formula  space group  case  method  remark  result  lab value
NbAs  I41md  -2% biaxial strain in the (001) plane  WC  -  E(ε) − E(0) 13.94 meV atom⁻¹; mean biaxial stress (tension positive) -6.382 GPa  -
hexagonal WMoS<sub>2</sub>Se<sub>2</sub>  P-6m2, No. 187  -  GW (G0W0 from PBE)  doubtful  calculated bandgap energy 0.9 eV  WMoS2Se2 (alloy, P63/mmc): optical gap 1.74 eV (nanostructure, UV-Vis absorbance)
monoclinic ZrSi<sub>3</sub>O<sub>8</sub>  P2/m, No. 10  -  PBE  -  density 4.549 g/cm3; average nearest-neighbour interatomic distance 1.835 Å; lattice parameter along the a axis 4.380 Å; unit-cell edge length b 2.831 Å; c 8.934 Å; cell angle beta (conventional cell) 90.20 degrees  -
TiN (titanium nitride)  -  -  revTPSS  -  volume 10 Å^3/atom  volume 9.49 Å³/atom (diffraction)
rhombohedral ZnPbSiS<sub>4</sub>  R3m, No. 160  -  PBE+D3(BJ)  -  enthalpy of formation -0.4 eV per atom  -
cubic Ta<sub>4</sub>GeC<sub>3</sub>  P-43m, No. 215  lattice fixed to that of Ti<sub>4</sub>GeC<sub>3</sub>  LDA  -  density of states within about 0.2 eV of the Fermi energy 0.382 states/eV per atom  -
MgSc4CdAl2  R-3m  -3% biaxial strain in the (10-10) plane  LDA  -  calculated bandgap energy 0.0 eV  -
tetragonal ordered Zr<sub>0.5</sub>Ti<sub>0.5</sub>O<sub>2</sub>  I4<sub>1</sub>/amd, No. 141  -  PBE  -  volume 13 Å^3/atom  -